Within PBEsol, cadmium incorporated on the indium sublattice in InAl2P2As (#44) (site fraction 1/5) is found to have a substitutional energy of 0.84 eV.

Within MACE-MPA-0 (machine-learned potential), SrCaPbTiO6 (#82) is found to have a mixing energy relative to Sr2PbTiO6 and Ca2PbTiO6 in the I4/m structure of -1.849 meV/atom.

Li4H4SeSO10 (P1) was studied in PBEsol, where its volume equals 10.8 Å³/atom.

Within PBE, the (001) surface of rock-salt TiN (Fm-3m) (14.6 Å film) is found to have a density of states N(E) averaged over approximately EF ± 0.2 eV of 0.446 states/eV per atom.

Within PBE0@PBE, a (010)-oriented SnGeO4 surface (#65) (slab thickness = 9.8 Å) is found to have an ionization potential (IP) of 8.90 eV.

The (110) surface of IrWO5 (Amm2) (5.5 Å film) was studied in PBE, where its surface formation energy equals 0.69 J/m2.

Within PET-MAD-S 1.6 (machine-learned potential), the (100) surface of Ru2PAs (Pmn21) (6.4 Å film) is found to have a surface formation energy of 1.55 J/m2.

A sheet of B2CSe was studied in PBE (remark: doubtful), where its electron affinity (EA) equals 3.23 eV.

Within vdW-DF-C09, the (001) surface of zirconium titanate (ZrTiO4) (#13) (slab thickness = 10.3 Å) is found to have an ionization potential (IP) of 6.00 eV.

Within PBEsol, neutral interstitial hydrogen in GaAlN2 (#156) (36-atom simulation cell, with respect to the elemental phases) is found to have an E_f of 3.00 eV.

A neutral phosphorus-on-arsenic antisite defect in In2Al2P3As (#6) (calculated in a cell of 32 atoms) was studied in PBEsol, where its calculated largest spacing between adjacent energy levels near the Fermi level equals 1.038 eV and its calculated HOMO-LUMO energy gap ΔEHL equals 1.038 eV.

Within PBE, a (0001)-oriented 4H-elemental silver surface (slab thickness = 16.9 Å) is found to have an average nearest-neighbour interatomic distance of 2.917 Å, a slab thickness between the outermost nuclei of 14.47 Å and a shortest interatomic contact of 2.917 Å.

Within PBE+D3(BJ), TaWS3Se (#12) is found to have a unit cell dimension a of 25.01 Å, a unit-cell parameter b of 3.263 Å, a lattice parameter c of 5.654 Å, a mass density of 7.965 g/cc, an average nearest-neighbour interatomic distance of 2.446 Å and an angle between the a and c axes of the conventional cell of 102.6 degrees.

Within PBE+D3, Si8O15N (#5) is found to have a largest atomic spin magnetic moment of 0.547 Bohr magnetons.

Selenium incorporated on the phosphorus sublattice in Al4PAs2Sb (#25) (site fraction 1/4) was studied in PBE (remark: doubtful), where its net spin magnetic moment per cell equals 0.328 Bohr magnetons and its largest atomic spin magnetic moment equals 0.048 Bohr magnetons.

Within PBE+D3(BJ), TiMoSe4 (P-6m2) is found to have a density of states N(E) averaged over approximately EF ± 0.4 eV of 0.285 states/eV per atom.

Within PBE, PdAuAl4 (R-3m) is found to have a volume of 18.0 Å³/atom.

a (110)-oriented MoGeSi surface (#107) (slab thickness = 9.3 Å) was studied in revPBE, where its density of states N(E) averaged over approximately EF ± 0.2 eV equals 0.552 states/eV per atom.

a (11-20)-oriented hexagonal close-packed rhenium surface (slab thickness = 9.7 Å) was studied in rVV10, where its density of states N(E) averaged over approximately EF ± 0.2 eV equals 0.726 states/eV per atom.

The (101) surface of LaMn2Si2 (I4/mmm) (11.3 Å film) was studied in revPBE, where its electron work function equals 4.28 eV.

a (100)-oriented α-PbO2-type titania surface (slab thickness = 4.5 Å) was studied in PBE0, where its calculated band-gap energy equals 5.51 eV. Experiment gives TiO2 (Pbcn) a band gap of 3.18 eV (powder, nanostructure, valence-loss EELS and UV-VIS diffuse reflectance).

Within MACE-MPA-0 (machine-learned potential), B substituting for Si in Ru4GeSi3 (R3) (1 in 12) is found to have a substitutional energy of 1.80 eV.

Within PBEsol, Fe3Ni2 (#69) is found to have a magnetic moment of 1.65 μB/atom. When Fe0.6Ni0.4 (alloy, Fm-3m) is measured, the saturation moment per atom is 1.673 μB (5 K, SQUID magnetometry).

Within PBE0, 3C-SiC (F-43m) is found to have a calculated band-gap energy of 3.07 eV. Experiment gives it a band gap of 2.4 eV (3C, zincblende, 298 K).